DFT results

* WC-type VC, under biaxial strain of -1% in the (0001) plane: LDA computed band gap 0.00 eV; vs measured: unstrained VC (NaCl type, Fm-3m): band gap = 0 eV (a metal, no gap)
* Cs2LiScCl6 (cesium lithium scandium chloride) (space group R-3m, No. 166), under biaxial strain of +2.4% in the (10-10) plane: PBEsol computed band gap 3.85 eV
* BeZnS2 (beryllium zinc sulfide) (space group P-6m2, No. 187): PBEsol computed band gap 2.05 eV
* HfSn3S8 (hafnium tin sulfide) (space group R-3m, No. 166), under uniaxial strain of -1.5% in the [1-100] direction, other dimensions fixed: HSE06@PBE computed band gap 1.46 eV
* ordered Ga0.5Al0.5N (space group Cm, No. 8), Cm site ordering, fraction of unlike pairs = 56%: PBE+D2 computed band gap 2.84 eV
* Al3BAs4 (space group Cm, No. 8): HSE06@PBE computed band gap 0.94 eV
* Bi2S3 (bismuth sulfide) (space group R-3m, No. 166), under biaxial strain of +1.5% in the (0001) plane: vdW-DF-cx computed band gap 0.58 eV; vs measured: unstrained Bi2S3 (Pnma): band gap = 1.3 eV (298 K)
* Hf4CN2 (space group Cmme, No. 67), under biaxial strain of -1.6% in the (001) plane: PBEsol computed band gap 0.00 eV
* ordered Mg0.5Hg0.5Se0.5Te0.5 (space group Pmm2, No. 25): PBE computed band gap 0.38 eV
* GeSi3O8 (space group P-4): PW91 computed band gap 5.00 eV
* cubic Na3Bi: MS2 computed band gap 0.00 eV; vs measured: Na3Bi (monolayer (single triple layer), (001) oriented, P63/mmc): band gap = 0.44 eV (monolayer, film, 5 K, scanning tunnelling spectroscopy)
* WSeTe, two-dimensional crystal, biaxial strain ε_∥ = -0.5%: r²SCAN+rVV10 computed band gap 1.58 eV
* Nb3W2Si3 (niobium tungsten silicide) (space group P63/mcm, No. 193): PBE computed band gap 0.00 eV
* Nb2O5 (niobium oxide) (space group Pmmn, No. 59), -3% biaxial strain in (010), no Poisson relaxation: PBE computed band gap 1.92 eV; vs measured: Nb2O5 (phase not stated): band gap = 3.4 eV (n-type)
* ordered Ga0.5Al0.5Sb (space group P3m1, No. 156): GW (G0W0 from PBE) computed band gap 0.74 eV
* ScGe2SbTe5 (space group P3m1, No. 156), uniaxial strain ε = +0.8% along [1-100]: LDA computed band gap 0.36 eV